{"compound": "V-Ru-Os compound V2RuOs", "space_group": "Fm-3m", "method": "r2SCAN meta-GGA", "theoretical band gap [eV]": 0.0}
{"compound": "Cu2SiTe3", "space_group": "Imm2", "method": "HSE06 hybrid DFT", "theoretical band gap [eV]": 0.1}
{"compound": "AgCuAl2Te4 (silver copper aluminum telluride)", "space_group": "I-4", "method": "r2SCANh", "theoretical band gap [eV]": 2.2}
{"compound": "ordered InTe0.5S0.5", "space_group": "P3m1", "method": "rev-vdW-DF2", "theoretical band gap [eV]": 0.6}
{"compound": "Bi2In4S9", "space_group": "P21/m", "method": "HSE06+D3", "theoretical band gap [eV]": 2.5}
{"compound": "MgZnSnO4 (magnesium zinc tin oxide)", "space_group": "P4_122", "method": "TASK", "theoretical band gap [eV]": 3.9}
{"compound": "Mg2TiSn(SO4)6", "space_group": "R3", "method": "DD-r2SCANH with spin-orbit coupling", "theoretical band gap [eV]": 6.5}
{"compound": "BaZnGa", "space_group": "Imm2", "method": "r2SCAN+rVV10", "theoretical band gap [eV]": 0.0}
{"compound": "antiferrodistortive strontium titanium trioxide", "method": "HSE06 hybrid DFT", "theoretical band gap [eV]": 3.4, "measured": "band gap = 3.26 eV (perovskite, single crystal, 3 K, optical absorption)"}
{"compound": "ordered In0.5Ga0.5O", "space_group": "R32", "method": "HSE06 hybrid DFT", "theoretical band gap [eV]": 1.2}
{"compound": "CaGa2Si2O8", "space_group": "C2/c", "method": "HSE06 hybrid DFT", "theoretical band gap [eV]": 5.8}
{"compound": "Bi3AlS6", "space_group": "Cmc21", "method": "G0W0 with spin-orbit coupling", "theoretical band gap [eV]": 1.6}